DFT results

Compound, Symmetry, Case, Theory, Remark, Computed smallest direct gap [eV], lab value
CaMgS2 (calcium magnesium sulfide), R-3m, "(10-10) surface, 6.7 Å film", DFT (LDA), -, 1.752, -
TiSiO4, Cmmm, "(100) surface, 9.4 Å film", DFT-PBEsol, -, 0.701, -
ordered Sn0.5Ge0.5S0.75Te0.25, Pm, "free-standing 2D crystal, 2 layers", HSE06@PBE, -, 1.050, -
orthorhombic LaLuO3, -, "(001) surface, 11.6 Å film", DFT-PBE, -, 3.237, "bulk LaLuO3 (perovskite, Pnma): optical gap = 5.6 eV"
In5PAs4, I-4, "(100) surface, 19.1 Å film", rev-vdW-DF2, -, 0.553, -
orthorhombic LaInO3, -, "(100) surface, 11.9 Å film", DFT-PBEsol, -, 2.254, -
rhombohedral SbI3, -, -, DFT-HSE06, "doubtful: the step to a band edge, which was taken from another method's bands, may not hold here", 2.625, band gap = 2.3 eV
alpha-quartz GeO2, -, "(0001) surface, 5.8 Å film", HSE06@PBE, -, 3.794, "bulk GeO2 (hexagonal, quartz type, P3121): band gap = 6.6 eV"
Ga2AlAs3 (gallium aluminum arsenide), Imm2, "(010) surface, 12.1 Å film", HSE06@PBE, -, 1.980, -
Cd3SSeTe, Imm2, "(010) surface, 8.9 Å film", DFT-PBE, -, 1.153, -
PtS2 (platinum sulfide), P-3m1, "free-standing 2D crystal, 2 layers", DFT-PBEsol, -, 1.190, -
BiSbTe3, C2/m, "sheet, 2 layers", HSE03, -, 0.651, -
r-BN, R3m, "sheet, 1 layer", DFT-HSE06, -, 6.118, "BN (hexagonal layered, P63/mmc): smallest direct gap = 6.36 eV (film, 300 K, photocurrent excitation spectroscopy)"
ordered Sc0.5Al0.5N, R-3m, -, DFT-HSE06, -, 3.956, -
SnZnSi2O6, C2/c, "(001) surface, 5.1 Å film", PBE0@PBE, -, 6.005, -
LuAlO3 (lutetium aluminum oxide), R3c, -, PBE+D4, -, 5.196, -
InGaS2, P63mc, "sheet, 2 layers", r²SCAN+D4, -, 1.896, -
ordered TiNCl0.5Br0.5, R3m, "free-standing 2D crystal, 2 layers", revPBE, -, 0.930, -
YNbO4 (yttrium niobium oxide), P2/c, -, PBE0@PBE, -, 6.494, "YNbO4 (C2/c): optical gap = 4.4 eV (at an unstated temperature, from Tauc plots of transmittance, on a single crystal)"
InSb-I, -, "(110) surface, 9.2 Å film", WC, -, 0.881, "bulk InSb (sphalerite, F-43m): band gap = 0.17 eV (300 K, direct)"
wurtzite AlSb, P63mc, "(11-20) surface, 6.5 Å film", HSE06@PBE, -, 1.594, "bulk AlSb (zincblende, F-43m): smallest direct gap = 2.22 eV"
ordered CdSe0.5Te0.5, P3m1, "(11-20) surface, 6.7 Å film", DFT (LDA), -, 1.731, -
GeSiO4, P21/c, -, PBEsol+D3, -, 2.802, -
columbite TiO2, -, "(001) surface, 12.2 Å film", r²SCAN+rVV10, -, 2.827, "bulk TiO2 (anatase, I41/amd): smallest direct gap = 3.5 eV"
CdSbS2Br, C2/m, "(010) surface, 7.8 Å film", r²SCAN+D3(BJ), -, 2.259, -
α-LiGaO2, -, -, DFT-PBE, -, 4.612, "LiGaO2 (Pna21): band gap = 5.6 eV (powder, optical band gap)"
ordered In0.6Ga0.4As0.8Sb0.2, Imm2, "(100) surface, 4.2 Å film", PBE+D3(BJ), -, 0.972, -
R8 Ge, R-3, "(10-10) surface, 9.4 Å film, hydrogen-capped", DFT-PBE, -, 0.717, -
wurtzite MgSe, P63mc, "(11-20) surface, 4.2 Å film", DFT-PBEsol, -, 3.215, "bulk MgSe (zinc blende, F-43m): band gap = 4.05 eV (300 K)"
SiO2, C2221, -, SCAN, -, 6.239, "SiO2 (P42/mnm): optical gap = 8.75 eV (single crystal, 290 K, optical absorption threshold)"
ordered Mg0.5Zn0.5O, P4/mmm, "(110) surface, 6.3 Å film", HSE06@PBE, -, 4.433, "Mg0.5Zn0.5O (alloy, P63mc): band gap = 4.5 eV (film)"
HfS3 (hafnium sulfide), P21/m, -, PBE0@PBE, -, 2.732, "HfS3 (monoclinic ZrSe3-type, P21/m): smallest direct gap = 2.3 eV (nanostructure, UV-vis-NIR absorption)"